First-principles data

crystal	space group	system	experiment	method	remark	result
isoferroplatinum (FePt3)	-	-	ordered moment 3.3 μB (for Fe, neutron diffraction); FePt3 (chemically disordered, Fm-3m): magnetic anisotropy constant 0.006 MJ/m³ (film, uniaxial Ku, disordered by ion irradiation)	DFT-PBEsol	not the ground state	density of states N(E) averaged over approximately EF ± 0.2 eV 1.201 states/eV per atom; ⟨vF⟩ 3.058 10⁵ m/s; near-EF spin polarization -42.82 %; largest atomic spin magnetic moment 3.197 μ_B; magnetocrystalline anisotropy energy E_MCA (positive favors an easy axis) 0.000 meV/atom; MCA energy density (+ easy axis, − easy plane) 0.000 MJ/m³
Zr2B3	Cmcm	ε_[001] = +1%, uniaxial	-	vdW-DF2	-	density of states N(E) averaged over approximately EF ± 0.2 eV 0.383 states/eV per atom